Calculated properties

## MnTe (space group P6_3/mmc), at 2 GPa
r2SCAN results
net moment: 0.00 μB per atom

## ordered Ta0.5Nb0.5N (space group Pmm2)
PET-OMat-S (machine-learned potential) results
remark: without LO-TO splitting
top optical phonon: 569 cm⁻¹

## Ba2LaSbO6 (space group Fm-3m)
HSE06@PBE results
calculated band gap: 5.90 eV

## HfSiC2 (space group P3m1)
HSE06 results
calculated band gap: 1.93 eV

## OsFe3B4 (space group Pm)
PBE results
calculated band gap: 0.00 eV

## W3MoSSe7 (space group P3m1), -1% biaxial strain parallel to (0001)
optB88-vdW results
calculated band gap: 0.88 eV

## InGa2AlAs4 (space group Cm), +1.5% uniaxial strain along [001]
PBE results
mean electron mass: 0.04 electron masses

## Hf2Ni2GeSi3 (space group Pm), ε_[100] = +2%, uniaxial
PBE results
longest distance from Si to its first shell of neighbours: 2.362 Å
mean transverse strain: -0.820 %

## 2H-AlN, ε_[0001] = -0.5%, uniaxial
r2SCAN results
mean electron mass: 0.31 electron masses

## Sn6O (space group P-31m)
PBEsol results
volume: 23.6 Å³ per atom

## MgPb3S2Se2 (space group Cm)
PBE results
remark: doubtful: it includes the strain energy of another functional's geometry
energy of formation: -0.71 eV per atom

## AuO2 (space group Fd-3m), on the lattice of CuO2
PBE results
mean distance to the nearest neighbour: 2.094 Å
mean distance from the Au site to its 6 nearest neighbours: 2.094 Å

## SnO2 (space group P3_221)
PBE results
remark: without LO-TO splitting
top optical phonon: 753 cm⁻¹
experiment: SnO2 (rutile, P42/mnm): highest zone-centre phonon 782 cm⁻¹ (single crystal, B2g, Raman active)

## Cd8S7Se (space group P3m1), +3% uniaxial strain along [1-100]
LDA results
calculated smallest direct gap: 0.486 eV

## Nb2SSeTe2 (space group P3m1), cell parameters taken from Re2SSeTe2
rev-vdW-DF2 results
mean distance to the nearest neighbour: 2.653 Å
mean distance from the Nb site to its 6 nearest neighbours: 2.664 Å

## w-BN (space group P6_3mc), +1.5% biaxial strain parallel to (10-10)
GW (G₀W₀@PBE) results
calculated smallest direct gap: 10.03 eV
experiment: BN (hexagonal (layered), P63/mmc): smallest direct gap 6.42 eV (film, 300 K, photocurrent excitation spectroscopy)

## ordered ReSe1.5Te0.5 (space group P3m1)
PBE results
net moment: 0.06 μB per atom

## TaTiWMo (space group Pmmn), ε_[100] = +3%, uniaxial
PBE results
density of states within about 0.2 eV of the Fermi level: 1.002 states/eV per atom

## MnZrO3 (space group R3c)
PBE results
remark: not the ground state; doubtful
hole mass (harmonic mean over directions): 2.626 m_e

## Ba2TiRuO6 (space group P4/mmm), -1% biaxial strain parallel to (001)
r2SCAN results
density of states within about 0.2 eV of the Fermi level: 0.136 states/eV per atom
spin polarisation near the Fermi level: -59.67 %
largest spin moment on one atom: 1.372 μB

## BaI2 (space group P-3m1)
MACE-MPA-0+D3(BJ) (machine-learned potential) results
volume: 50.1 Å³ per atom
experiment: BaI2 (Pnma): volume 42.18 Å³/atom (diffraction)

## Cu2InGaSe4 (space group I-4), -1% biaxial strain in the (001) plane
LDA results
volume: 22.5 Å³ per atom

## AgAuTe (space group Cmcm)
PET-OMat-S (machine-learned potential) results
remark: doubtful: it relaxed to a cell whose proportions differ from the given one's by over 8%
lowest optical phonon at the zone centre (negative if imaginary): 15.67 cm⁻¹

## H2MnFeO4 (space group Pmc21), at 2 GPa
PBEsol results
net moment: 0.15 μB per atom

## CdZnGe2O6 (space group R3)
SevenNet-l3i5 (machine-learned potential) results
bulk modulus: 110 GPa

## GeSi11 (space group Cm), +3.6% equibiaxial strain in (001), other strain components zero
PBE results
mean distance to the nearest neighbour: 2.414 Å
shortest distance from Ge to its first shell of neighbours: 2.461 Å
longest distance from Ge to its first shell of neighbours: 2.500 Å

## TaZrSe4 (space group P2/m), cell parameters taken from TaPtSe4
PBE+D3(BJ) results
density of states within about 0.2 eV of the Fermi level: 0.400 states/eV per atom

## NbMoN2 (space group P-6m2)
SevenNet-0 (machine-learned potential) results
energy of formation: -0.59 eV per atom

## ordered Mo0.5W0.5 (space group Cmmm)
PBE results
lowest optical phonon at the zone centre (negative if imaginary): 138.6 cm⁻¹

## In3GaTe2Se2, two-dimensional (2D) nanosheet, +2% in-plane uniaxial strain perpendicular to the shortest lattice vector
PBEsol results
remark: doubtful
ionization potential: 5.61 eV

## Ca2AgSn (space group Amm2), +1.2% biaxial strain in the (100) plane
PBEsol results
energy relative to the unstrained cell: 1.331 meV/atom
mean in-plane stress, positive in tension: 0.820 GPa

## Mn2SSe (space group R-3m), +4.5% biaxial strain in the (0001) plane, other dimensions held
PBEsol results
lowest optical phonon at the zone centre (negative if imaginary): 73.58 cm⁻¹